Computed values

formula; space group; system; method; remark; result; observed
PbSnO₃; Pnma, #62; 6 GPa; PBEsol; -; cell volume per atom 13 Å³/atom; PbSnO3 (Fd-3m) at ambient pressure: volume 15.39 Å³/atom (diffraction)
SrNbF₆; Fm3̄m, #225; -1.2% uniaxial deformation along [110]; r²SCAN; -; cell volume per atom 21 Å³/atom; -
Hf₂TiSiO₈; P2/m, #10; -; PBEsol; -; mh* (harmonic average over directions) 1.878 m_0; -
Ta; Fm3̄m, #225; -; EAM (force field); -; energy difference ΔE with respect to the Pm3̄n phase 98.88 meV atom⁻¹; -
Ca₃Mo₂O₇; I4/mmm, #139; -; HSE06; -; calculated bandgap 0.0 eV; -
RuO₂; P4₂/mnm, #136; -; PBEsol; -; cell volume per atom 10 Å³/atom; volume 10.46 Å³/atom (diffraction)
CrNi₆Sn; P4/mmm, #123; +2% uniaxial deformation along [001]; PBEsol+DMFT; -; "maximum dynamically screened moment of a d shell in the paramagnetic state 2.204 Bohr magnetons; largest instantaneous d-shell magnetic moment 2.876 Bohr magnetons"; -
Pb₃Te₂Br₂; C2/m, #12; -; HSE06; -; calculated bandgap 1.6 eV; -
Ti3Cu4SiGe; P-6; -; vdW-DF-C09; -; density of electronic states g(E) within roughly 0.2 eV on either side of the Fermi level 0.474 states/eV per atom; -
C₆H₄BrNO; P2₁, #4; -; r²SCAN+D3(BJ); -; calculated bandgap 0.9 eV; -
ordered Mo₀.₅W₀.₅N₂; P6̄m2, #187; under biaxial strain of +2% in the (112̄0) plane; HSE06; -; "a-axis length 2.928 angstrom; cell parameter along the c axis 15.76 angstrom; density ρ 9.686 g cm⁻³; average nearest-neighbor distance ⟨dNN⟩ 1.642 angstrom; shortest W–neighbor distance in the first coordination shell 2.090 angstrom; longest W bond length in the first coordination shell 2.120 angstrom"; -
Ni₂MnTaO₆; R3, #146; -; SevenNet-l3i5 (machine-learned potential); -; lowest ω_opt(Γ) (< 0 if imaginary) 116.2 1/cm; -
ScSiO; R-3m; -; evGW0@PBEsol; -; "calculated minimum direct band gap 1.552 eV; median of the optical transition energies 4.377 eV"; -
Hg₃Zn₅S₆Te₂; P3m1, #156; -1% uniaxial deformation along [0001]; PBEsol; -; cell volume per atom 23 Å³/atom; -
AuInSn; P4mm, #99; 4 GPa; AM05; doubtful: the k-mesh, or the interpolation on it, may be too coarse; density of electronic states g(E) within roughly 0.2 eV on either side of the Fermi level 0.454 states/eV per atom; -
Cd2Sn5S7; R3m; -; r²SCAN; -; "density ρ 3.921 g cm⁻³; average nearest-neighbor distance ⟨dNN⟩ 2.601 angstrom; a-axis length 3.958 angstrom; cell parameter along the c axis 97.65 angstrom; average distance from the Sn site to its 4 nearest neighbors 2.920 angstrom"; -
TaPtGe; P2₁/m, #11; -; PBEsol; without LO-TO splitting; top zone-centre optical mode 246 1/cm; -
ordered Mg₀.₂₅Zn₀.₇₅O; Pmc2₁, #26; -; r²SCAN; -; mh* (harmonic average over directions) 0.877 m_0; -
Nb₂O₅; Pmma, #51; -; HSE06; -; calculated bandgap 2.7 eV; Nb2O5 (amorphous): band gap 3.4 eV
HfMo₅; Cmmm, #65; -; PET-OMat-S (machine-learned potential); -; "polycrystalline shear modulus in the Voigt-Reuss-Hill approximation 87.96 GPa; Young's modulus (Voigt–Reuss–Hill average) 232.4 GPa; Poisson's ratio (Voigt–Reuss–Hill average) 0.321; polycrystalline longitudinal sound velocity 5.497 km s⁻¹; transverse wave speed cT in a polycrystalline solid 2.822 km s⁻¹; elastic Debye temperature θD 369.7 K"; -
V₂MoAl; P4₂/mmc, #131; -1.5% uniaxial deformation along [110]; MS-PBEl; -; calculated bandgap 0.0 eV; -
VPb₂; Fddd, #70; -; r²SCAN; -; "density ρ 11.57 g cm⁻³; average nearest-neighbor distance ⟨dNN⟩ 2.863 angstrom; a-axis length 5.704 angstrom; lattice parameter b 9.697 angstrom; cell parameter along the c axis 19.31 angstrom; average distance from the V site to its 10 nearest neighbors 2.903 angstrom"; -
InSnCrCl6; P3; -; rVV10; -; "elastic constant C44 3.53 GPa; Poisson's ratio (Voigt–Reuss–Hill average) 0.339"; -
Ni₂Cu₄SnBi₇; Pm, #6; -; WC; -; density of electronic states g(E) within roughly 0.4 eV on either side of the Fermi level 0.452 states/eV per atom; -